Q: What does DFT (PBEsol) give for the (10-10) hexagonal Ti2PtAl3 surface (#194) (8.9 Å thick layer)?
A: The average distance from each atom to its closest neighbor is 2.602 Å, the height difference between the highest and lowest nuclei in the film is 7.747 Å and the separation of the closest pair of atoms is 2.421 Å.

Q: What does r2SCAN+rVV10 give for hexagonal SnZnSeTe (#186)?
A: The lattice parameter a is 4.061 Å, the c lattice constant is 16.65 Å, the ρ is 5.455 g/cm3, the average distance from each atom to its closest neighbor is 2.628 Å and the average interlayer spacing is 8.325 Å.

Q: What does DFT (PBEsol) give for the (110) tetragonal Ti2RuNiSb2 surface (#122) (8.5 Å thick layer)?
A: The EA is 4.15 eV.

Task: estimate the DFT (LDA) result for MgAg2TiS4 (I-4).
Answer: theoretical widest gap in the density of states around EF 1.257 eV and theoretical ε(lowest unoccupied) − ε(highest occupied) 1.257 eV

Task: estimate the PET-OMat-S (machine-learned potential) result for orthorhombic WNi2 (#71) (remark: without LO-TO splitting).
Answer: highest-frequency Γ mode without LO–TO splitting 256 cm⁻¹

Task: estimate the DFT (LDA) result for a neutral indium monovacancy (site 2 of 3) in monoclinic Sc3In3Ga2N8 (#8) (vs. pure elements, 48 atoms/cell) (remark: doubtful: it includes the strain energy of another functional's geometry).
Answer: E_form 4.53 eV

Q: What does DFT (PBEsol) give for monoclinic FeTi2Si2 (#12)?
A: The density of electronic states g(E) within roughly 0.2 eV on either side of the Fermi level is 0.558 states/eV per atom, the G_Hill is 97.71 GPa, the Hill-averaged Young's modulus is 246.8 GPa, the Poisson's ratio (Hill) is 0.263, the longitudinal sound speed in the polycrystalline material is 7.754 km/s and the S-wave velocity of the polycrystalline material is 4.397 km/s.

Task: estimate the TM result for Au substituting for Sb in rhombohedral Sb (R-3m) (3.12% Au).
Answer: density of electronic states g(E) within roughly 0.4 eV on either side of the Fermi level 0.301 states/eV per atom

Q: What does r2SCAN+D3(BJ) give for boron replacing sulfur in monoclinic LaCu2Bi2S2O4 (#12) (1 of 8 replaced)?
A: The lattice parameter a is 5.537 Å, the lattice parameter b is 5.537 Å, the c lattice constant is 12.07 Å, the average distance from the impurity site to the 4 nearest atoms is 1.965 Å and the per-atom volume change ΔV/V0 is -0.696 %.

Task: estimate the PET-OMat-S+D3(BJ) (machine-learned potential) result for a 2D sheet of monoclinic In3GaTeSe3 (#6) (2 monolayers).
Answer: cleavage energy 0.31 J/m²

Q: What does DFT (LDA) give for boron replacing gallium in tetragonal ordered In0.75Ga0.25P (#115) (1 of 4 replaced) (remark: doubtful: it includes the strain energy of another functional's geometry)?
A: The substitution energy E_sub is 1.70 eV.

Task: estimate the DFT (PBEsol) result for beryllium replacing iridium in hexagonal MoIr3 (#194) (1 of 18 replaced).
Answer: substitution energy E_sub 0.63 eV

Q: What does DFT (r2SCAN) give for orthorhombic Rb4Au2SbBi (#38)?
A: The lattice parameter a is 7.026 Å, the lattice parameter b is 11.10 Å and the c lattice constant is 7.982 Å.

Q: What does SCAN+rVV10 give for the (110) tetragonal TiPd surface (#123) (3.9 Å thick layer)?
A: The theoretical band gap is 0.00 eV.

Q: What does DFT (r2SCAN) give for neutral antisite zinc on the zirconium sublattice in cubic ZrZn3 (#221) (32-site supercell)?
A: The density of electronic states g(E) within roughly 0.4 eV on either side of the Fermi level is 0.578 states/eV per atom.

Task: estimate the DFT (PBEsol) result for cobalt replacing copper in trigonal Rh2Cu (#164) (1 of 9 replaced).
Answer: substitution energy E_sub 0.36 eV

Task: estimate the HSE06+D3 result for a 2D sheet of trigonal La2SnI2 (#164) (2 monolayers).
Answer: average distance from each atom to its closest neighbor 3.255 Å, out-of-plane distance between the outermost atoms 18.57 Å and average interlayer spacing 11.07 Å

Task: estimate the DFT (r2SCAN) result for orthorhombic vanadium oxydifluoride (VOF2) (#34).
Answer: largest local magnetic moment (spin contribution) 0.816 Bohr magnetons

Task: estimate the HISS result for the (001) orthorhombic LaZrCu surface (#63) (12.3 Å thick layer).
Answer: density of electronic states g(E) within roughly 0.2 eV on either side of the Fermi level 0.852 states/eV per atom

Task: estimate the DFT (r2SCAN) result for a neutral selenium monovacancy (4-fold site) in monoclinic germanium selenide (GeSe) (#8) (30-site supercell).
Answer: average outward relaxation of the first-neighbor shell around the defect -0.459 Å and maximum change in position of a host atom 1.379 Å

As measured, undoped CaSnO3 (R-3) has a band gap of 4.4 eV (powder, optical absorption).
Q: What does r2SCAN+rVV10 give for Mo substituting for Sn in CaSnO3 (R-3) (1 in 6)?
A: The theoretical widest gap in the density of states around EF is 2.174 eV.

Task: estimate the DFT (r2SCAN) result for orthorhombic ordered ZrS1.5Se0.5 (#31).
Answer: electron band mass 0.73 m_0

Task: estimate the hybrid DFT (HSE06) result for the (100) monoclinic Ag2InGaSe2Te2 surface (#5) (15.6 Å thick layer).
Answer: theoretical band gap 0.88 eV

Task: estimate the DFT (r2SCAN) result for Sb substituting for As (site 3 of 3) in Sr2PdNi3As4 (P-4m2) (5% Sb).
Answer: lattice parameter a 4.303 Å, c lattice constant 9.718 Å, average distance from the impurity site to the 5 nearest atoms 2.687 Å and per-atom volume change ΔV/V0 1.050 %